{"compound": "CsNa2Sb", "space_group": "Pmmn", "method": "r2SCAN+rVV10", "volume [Å³/atom]": 38}
{"compound": "orthorhombic Ag3 Al2 La1", "space_group": "Cmcm", "experiment": "Ag3 Al2 La1 (P6/mmm): volume 20.21 Å³/atom (diffraction)", "method": "r²SCAN", "volume [Å³/atom]": 21}
{"compound": "monoclinic Cl8 Ga2 Ge1", "space_group": "C2/m", "method": "r2SCAN+rVV10", "volume [Å³/atom]": 27}
{"compound": "C17H15N3O3", "space_group": "Cc", "method": "r2SCAN+rVV10", "volume [Å³/atom]": 9}
{"compound": "monoclinic Ca5 Mg4", "space_group": "C2/m", "method": "r²SCAN", "volume [Å³/atom]": 33}
{"compound": "monoclinic Hf1 Na2 Pa1 Te4", "space_group": "P2/m", "method": "r2SCAN+rVV10", "volume [Å³/atom]": 29}
{"compound": "tetragonal In1 Y2 Zn1", "space_group": "P4/mmm", "method": "r²SCAN", "volume [Å³/atom]": 24}
{"compound": "tetragonal Al1 Cu4 Ge3 Sr2", "space_group": "P-4m2", "method": "r²SCAN", "volume [Å³/atom]": 18}
{"compound": "Rb3K4NaBr8", "space_group": "R-3m", "method": "r2SCAN+rVV10", "volume [Å³/atom]": 36}
{"compound": "rhombohedral S3 Se1 U2", "space_group": "R-3m", "method": "r2SCAN+rVV10", "volume [Å³/atom]": 28}
{"compound": "MgHf4S8", "space_group": "C2/m", "method": "r²SCAN", "volume [Å³/atom]": 21}
{"compound": "rhombohedral Ag7 Cu1 F12", "space_group": "R-3", "method": "r²SCAN", "volume [Å³/atom]": 14}
{"compound": "rhombohedral F6 Sr1 Tc1", "space_group": "R-3m", "method": "r²SCAN", "volume [Å³/atom]": 13}
{"compound": "RbK3Na2Bi2", "space_group": "P3m1", "method": "r2SCAN+rVV10", "volume [Å³/atom]": 40}
{"compound": "monoclinic S1 Sc4 Se2 Si1", "space_group": "P2/m", "method": "r²SCAN", "volume [Å³/atom]": 20}
{"compound": "tetragonal Ni9 Ti2 V1", "space_group": "P4/mmm", "method": "r²SCAN", "volume [Å³/atom]": 11}
{"compound": "orthorhombic Fe6 Ta1 Ti5", "space_group": "Cmmm", "method": "r²SCAN", "volume [Å³/atom]": 13}
{"compound": "orthorhombic Cu3B6O12·H2O", "space_group": "Fdd2", "method": "r²SCAN", "volume [Å³/atom]": 8}
{"compound": "rhombohedral Cu3 F12 Rb2 Zn1", "space_group": "R-3m", "method": "r²SCAN", "volume [Å³/atom]": 14}
{"compound": "NiPt5", "space_group": "C2/m", "method": "r²SCAN", "volume [Å³/atom]": 15}
{"compound": "RhAl5", "space_group": "Pmma", "method": "r²SCAN", "volume [Å³/atom]": 16}
{"compound": "Er2SiAt2", "space_group": "P-3m1", "method": "r2SCAN+rVV10", "volume [Å³/atom]": 33}
{"compound": "hexagonal Pd6 Si4 Y1", "space_group": "P-6m2", "method": "r²SCAN", "volume [Å³/atom]": 15}
{"compound": "monoclinic Ga4 Mg3 Rh1", "space_group": "C2/m", "method": "r²SCAN", "volume [Å³/atom]": 18}
{"compound": "CePtAl5", "space_group": "P4/mmm", "method": "r²SCAN", "volume [Å³/atom]": 19}
{"compound": "PmScNpO6", "space_group": "P-31c", "method": "r²SCAN", "volume [Å³/atom]": 14}
{"compound": "tetragonal Ac2 Ca1 In1 N1", "space_group": "P4/mmm", "method": "r2SCAN+rVV10", "volume [Å³/atom]": 28}
{"compound": "rhombohedral H1 I1 Pa1 S1", "space_group": "R3m", "method": "r2SCAN+rVV10", "volume [Å³/atom]": 24}
{"compound": "tetragonal Ag1 Hf2 In1", "space_group": "P4/mmm", "method": "r²SCAN", "volume [Å³/atom]": 20}
{"compound": "ludwigite-type Ni2CrO2(BO3)", "method": "r2SCAN+U", "volume [Å³/atom]": 9}
{"compound": "orthorhombic Co1 Tb6 Te2", "space_group": "Pmc21", "method": "r2SCAN+rVV10", "volume [Å³/atom]": 26}
{"compound": "tetragonal vanadium(III) fluoride", "space_group": "I41/a", "experiment": "VF3 (R-3c): volume 12.95 Å³/atom (diffraction)", "method": "r2SCAN+U", "volume [Å³/atom]": 17}